CAM-B3LYP gives Cs3Nb2AsSe11 (Cc) (on the r2SCAN+rVV10 structure) a computed direct gap Eg^dir of 4.71 eV. LC-ωPBE predicts that PbCl2-type Cl₂Sn (structure relaxed with r2SCAN+rVV10) has a computed direct gap Eg^dir of 8.93 eV. In experiments on Cl2Sn (Pnma), the band gap is 3.9 eV (300 K, diffuse reflectance). CAM-B3LYP gives natrotantite (Na₂O₁₁Ta₄) (r²SCAN-relaxed geometry) a computed direct gap Eg^dir of 8.30 eV. Experiment gives Na2O11Ta4 (R-3c) a smallest direct gap of 4.5 eV (powder, UV-vis diffuse reflectance). r2SCAN predicts that BiCu₃S₃ (P2₁2₁2₁) has a computed direct gap Eg^dir of 0.86 eV. As measured, BiCu3S3 (P212121) has a smallest direct gap of 1.18 eV (film, 80 K, optical absorption onset).